Calculated properties

compound, space group, system, theory, remark, result, measured
trigonal PdNi2, P-3m1, -, PET-OMat-S (machine-learned potential), -, lowest Γ-point phonon frequency excluding acoustic modes (imaginary reported as negative) 96.03 cm-1, -
hexagonal close-packed Al, -, "neutral V_Al defect, 48-atom cell, from the pure elements", MACE-MPA-0 (machine-learned potential), -, E_form 0.6 eV, Al (Fm-3m): vacancy formation energy 0.66 eV (by positron annihilation)
cubic PtBiTe, P213, "Se_Te defect, 1 in 8", DFT-r2SCAN, -, "unit-cell parameter a 6.700 Å; ⟨dNN⟩ (dopant site, 4-fold coordination) 2.753 Å; lattice volume change on a per-atom basis -1.075 %", -
Ga4TeSeS2, -, sheet, DFT-PBE, doubtful: the cell and its end members may not have kept one structure, mixing energy relative to isostructural Ga2SeS and Ga2TeS sheets -0.020 meV/atom, -
trigonal ordered K0.5Na2.5Sb, P3m1, -, PET-OMAD-S (machine-learned potential), -, "speed of sound (shear waves, polycrystal) 2.033 km/s; Debye temperature from elastic wave velocities 214.0 K", -
ScSbSeTe2, -, two-dimensional crystal, DFT-PBE, doubtful, ionization energy 5.8 eV, -
ThCr2Si2-type BaZn2As2, -, -, DFT-PBE, doubtful, density of states within about 0.2 eV of the Fermi energy 0.038 states/eV per atom, -
Zn2PBr, P2, -, DFT (LDA), doubtful: it includes the strain energy of another functional's geometry, ΔHf -0.4 eV atom⁻¹, -